DFT results

CeS [Fm-3m], on the lattice of LaS
functional: r2SCAN
bulk modulus B: 64 GPa
measured: unstrained CeS (Fm-3m): bulk modulus 82 GPa (static compression)

NbN [Fm-3m]
functional: PET-OMat-S (machine-learned potential)
bulk modulus B: 269 GPa
measured: bulk modulus 319 GPa (on a polycrystal)

SnSiO4 [C2221], on the lattice of GeSiO4
functional: MACE-MPA-0 (machine-learned potential)
bulk modulus B: 16 GPa

Pt [Fm-3m]
functional: SCAN
bulk modulus B: 295 GPa
measured: bulk modulus 278 GPa

Ga<sub>4</sub>As<sub>3</sub> [R-3m]
functional: PET-OMat-S (machine-learned potential)
bulk modulus B: 53 GPa

ordered ZnSe<sub>0.5</sub>Te<sub>0.5</sub> [R3m]
functional: PBEsol
bulk modulus B: 56 GPa

CdZn3Se4 [P-43m], on the lattice of CdZn3S4
functional: SevenNet-0 (machine-learned potential)
bulk modulus B: 102 GPa

Ga4AlP2Bi3 [R3m]
functional: PET-OMat-S (machine-learned potential)
bulk modulus B: 44 GPa

GaScO<sub>3</sub> [R3c], on the lattice of ScAlO3
functional: PBEsol
bulk modulus B: 258 GPa

TiNiSb [F-43m]
functional: SevenNet-0 (machine-learned potential)
bulk modulus B: 136 GPa

WVTi [Imma]
functional: PET-OMat-S (machine-learned potential)
bulk modulus B: 170 GPa

Ti3AuC [Pm-3m]
functional: rSCAN
bulk modulus B: 184 GPa

rock-salt SnTe [Fm-3m]
functional: PBE
bulk modulus B: 43 GPa
measured: bulk modulus 43.3 GPa (cubic, single crystal, 250 K, from single-crystal elastic constants)

CoRh [Cmcm]
functional: PET-OMat-S (machine-learned potential)
remark: not the ground state
bulk modulus B: 167 GPa

PtHfSi<sub>2</sub> [Pmmm]
functional: PET-MAD-S 1.6 (machine-learned potential)
remark: doubtful
bulk modulus B: 166 GPa

SnN [Fm-3m]
functional: PBE
bulk modulus B: 125 GPa

ZnSe [F-43m], on the lattice of ZnS
functional: PET-OMAD-S (machine-learned potential)
bulk modulus B: 123 GPa
measured: unstrained ZnSe (F-43m): bulk modulus 62.4 GPa

CoRu [P4/mmm]
functional: PBEsol
bulk modulus B: 301 GPa

Al<sub>2</sub>InAs<sub>3</sub> [P3m1]
functional: PBE
bulk modulus B: 60 GPa

ZrGeO4 [Cmmm]
functional: PBE
bulk modulus B: 199 GPa
measured: ZrGeO4 (I41/a): bulk modulus 238 GPa (high-pressure angle-dispersive powder X-ray diffraction)

MnHgSeTe [P3m1]
functional: SevenNet-0 (machine-learned potential)
remark: not the ground state
bulk modulus B: 43 GPa

Cu4ClI3 [Cm]
functional: PET-MAD-S 1.6 (machine-learned potential)
bulk modulus B: 47 GPa

ZrSSe [P3m1]
functional: rev-vdW-DF2
bulk modulus B: 35 GPa

ordered Hf<sub>0.75</sub>Zr<sub>0.25</sub>O<sub>2</sub> [P1]
functional: MACE-MPA-0 (machine-learned potential)
bulk modulus B: 202 GPa

orthorhombic SiSe2 [Ibam]
functional: optB88-vdW
bulk modulus B: 16 GPa

PbZrBa<sub>2</sub>O<sub>6</sub> [P4/mmm]
functional: LDA
bulk modulus B: 154 GPa

VGaCs<sub>4</sub>Cl<sub>12</sub> [R-3m]
functional: SevenNet-0 (machine-learned potential)
bulk modulus B: 8 GPa

CuSe [F-43m]
functional: r2SCAN
bulk modulus B: 78 GPa

Pt<sub>4</sub>NiCo<sub>3</sub> [Im-3m]
functional: EAM (force field)
bulk modulus B: 227 GPa

Ge [Pm-3m], at 10 GPa
functional: PET-OMAD-S (machine-learned potential)
bulk modulus B: 126 GPa
measured: Ge (phase not stated) at ambient pressure: bulk modulus 76.8 GPa (single crystal, 73 K, from single-crystal stiffnesses)

cubic perovskite AlYO<sub>3</sub>
functional: PBEsol
bulk modulus B: 214 GPa
measured: AlYO3 (Pnma): bulk modulus 204 GPa (room-temperature measured value quoted from Poirier)

Hf2ZrTiN4 [P2/m]
functional: MACE-MPA-0 (machine-learned potential)
bulk modulus B: 264 GPa